Simulation summary

Formula & Space group & System & Method & Remark & Result & measured \\
\hline
cubic Pt2Si & Fm-3m, no. 225 & - & PBEsol & - & formation energy -0.7 eV/atom & Pt2Si (I4/mmm): formation enthalpy = -190 kJ/mol (298.15 K, calorimetry) \\
matlockite (PbFCl) & P4/nmm, no. 129 & - & r2SCAN & - & calculated band-gap energy 3.9 eV & optical gap = 4.59 eV (single crystal, transmission edge) \\
Cd4HgZnS6 & P3m1 & - & r2SCAN & - & directionally averaged hole effective mass (harmonic mean) 0.401 mₑ & - \\
orthorhombic Ga5N4P & Imm2, no. 44 & - & PET-OMAD-S (machine-learned potential) & - & formation energy -0.4 eV/atom & - \\
VP4 & C2/c & - & HSE06 & - & calculated band-gap energy 0.0 eV & - \\
cubic Mn2CoSn & F-43m, no. 216 & under biaxial strain of -2% in the (111) plane & WC & doubtful: the run may have ended in a false, metastable or unconverged electronic or spin state & magnetic moment 1.8 μ_B/atom & unstrained Mn2CoSn (F-43m): saturation moment per atom = 0.745 μB (polycrystal, 5 K, SQUID) \\
cubic IrRh3In4 & Im-3m, no. 229 & - & PBEsol & - & average volume per atom 16 Å³ per atom & - \\
Cu3Au-type MnNi3 & - & uniaxial strain ε = +1% along [001] & r2SCAN & without LO-TO splitting & maximum zone-center phonon frequency (no LO-TO splitting) 298 1/cm & - \\
SrMgNI & P-6m2 & - & PBEsol & - & bulk modulus B 57 GPa & - \\
monoclinic KLa2NbO6 & C2/m, no. 12 & under biaxial strain of +1% in the (001) plane & HSE06 & - & lowest optical-branch frequency at the BZ center (negative for an imaginary mode) 87.06 1/cm & - \\
cubic Ni3SnN & Pm-3m, no. 221 & under biaxial strain of +3% in the (111) plane, other dimensions fixed & HISS & without LO-TO splitting & maximum zone-center phonon frequency (no LO-TO splitting) 503 1/cm & - \\
rhombohedral TiSiCSn & R3m, no. 160 & - & PBEsol & - & lowest optical-branch frequency at the BZ center (negative for an imaginary mode) 54.73 1/cm & - \\